Simulation summary

DFT (r2SCAN) run on fluorite-type radium fluoride finished: formation enthalpy = -4.07 eV/atom
r2SCAN+rVV10 run on CuPt-ordered Ga2AsP in R3m finished: shear modulus G = 53 GPa, E = 130 GPa
DFT (r2SCAN) run on OsBe7Ge8As16 in P1 finished: cell volume per atom = 20.2 Å³/atom
DFT (r2SCAN) run on Nb₄V₃ (001) surface in Fmmm finished: surface formation energy = 2.11 J/m2
DFT (r2SCAN) run on Sr₃Ta₄O₁₂ in Im3̄m finished: D_calc = 7.67 g/cm^3, E_compound − E_competing phases = 26 meV per atom, energy of cohesion = 6.98 eV/atom, density of states at the Fermi energy = 0.18 per eV per atom
r2SCAN+rVV10 run on BeGeN₂ (010) surface in Pna2₁, against: GaN finished: semilocal ionization energy = 6.45 eV, E_vac − E_CBM (semilocal DFT) = 2.31 eV
DFT (r2SCAN) run on CrCo₄ (312) surface in I4/m finished: E_vac − EF = 4.24 eV
r2SCAN+U run on layered LiCrO2 in R-3m finished: elongation of the Wulff shape = 1, Wulff shape flatness = 1.33, mean specific surface energy of the Wulff polyhedron = 1.24 J/m2, ΔEf (5 nm particle) = -2.312 eV/atom, degree of sphericity of the equilibrium crystal habit = 0.831
DFT (r2SCAN) run on YSc4Zr in Amm2 (remark: the magnetic order is undecided) finished: largest atom-resolved magnetic moment = 0.29 Bohr magnetons, saturation magnetisation μ_0M_s = 0.00 T, magnitude of the spin polarization at the Fermi level = 0.00 %, min(E_non-FM) − EFM = -1 meV per magnetic atom
r2SCAN+rVV10 run on K3ScSi2O7 in P63/mmc finished: cell volume per atom = 14.3 Å³/atom [experiment: volume 14.28 Å³/atom (diffraction)]
r2SCAN+rVV10 run on LiAcBi in P6̄m2 finished: net magnetic moment μ = 0.31 μ_B/atom
r2SCAN+rVV10 run on Ag2SnSe3 in Cc finished: shear modulus G = 10 GPa, E = 26 GPa
DFT (PBEsol) run on Zr₂Au₃ in P4/nmm finished: D_calc = 13.73 g/cm^3, E_compound − E_competing phases = 25 meV per atom, density of states at the Fermi energy = 0.53 per eV per atom
hybrid DFT (HSE06) run on CuGa₃As₂Te₂ in P4̄m2 finished: computed direct band gap = 0.84 eV, D_calc = 5.59 g/cm^3, E_compound − E_competing phases = 17 meV per atom
r2SCAN+rVV10 run on Y6GeS4 in Cmcm finished: D_calc = 4.91 g/cm^3, E_compound − E_competing phases = 21 meV per atom, energy of cohesion = 5.76 eV/atom, density of states at the Fermi energy = 0.45 per eV per atom
derived from a search for surface states (r2SCAN) run on MgBeTe₂ in I4̄2d (remark: may differ on a face or cut of like energy) finished: bulk bandgap retention at the surface with a semilocal functional = 100 %